Computed values

Crystal & Space group & System & Functional & Result & experiment \\
\hline
MoRu2 & C2/m & (110) surface, 7.8 Å film & DFT (r2SCAN) & specific surface energy 3.10 J m⁻² & - \\
rhombohedral Sc$_4$Pt$_2$PdAg & No. 166 & neutral Sc-on-Ag antisite defect, supercell of 32 atoms & WC & DOS within ~0.4 eV of E$_F$ 0.885 states/eV per atom & - \\
hexagonal La$_3$Ag$_2$NiGa$_3$ & No. 189 & - & DFT (PBEsol) & DOS within ~0.4 eV of E$_F$ 0.716 states/eV per atom & - \\
rhombohedral HfPd$_3$ & No. 166 & - & r2SCAN+D3(BJ) & E$_{form}$ -0.88 eV/atom & HfPd3 (P63/mmc): formation enthalpy = -0.917 eV per atom \\